First-principles data

HSE06 predicts that GePb₂Te₃ (C2/m) (on the lattice of GeSn2Te3) has a calculated bandgap of 0.89 eV.
HSE06 predicts that Ba₂Li₃Ge (R3̄m) (remark: doubtful: it relaxed to a cell whose proportions differ from the given one's by over 8%) has a calculated bandgap of 0.00 eV.
HSE06 gives BaBi₂S₄ (R3̄m) a calculated bandgap of 1.67 eV.
HSE06 predicts that CaGaSi (Pmmm) has a calculated bandgap of 0.00 eV. Experimentally, CaGaSi (phase not stated) has a band gap of 0 eV (a metal, no gap).
r2SCAN0 gives K₃TeF (Pm3̄m) a calculated bandgap of 4.37 eV.
evGW0@PBEsol gives K₂YBiS₄ (P2/m) (+0.75% uniaxial strain along [100]) a calculated bandgap of 3.22 eV.
HSE06 gives BaAl₂O₄ (barium aluminate) (Ama2) a calculated bandgap of 5.59 eV. In the lab, BaAl2O4 (P63) shows an optical gap of 6.5 eV (roughly, at 10 K, by ultraviolet excitation spectroscopy, on a powder).
HSE06+D3(BJ) gives AgAuCl₄ (silver tetrachloroaurate) (C2/c) (+2% biaxial strain in the (001) plane, other dimensions held) a calculated bandgap of 2.06 eV.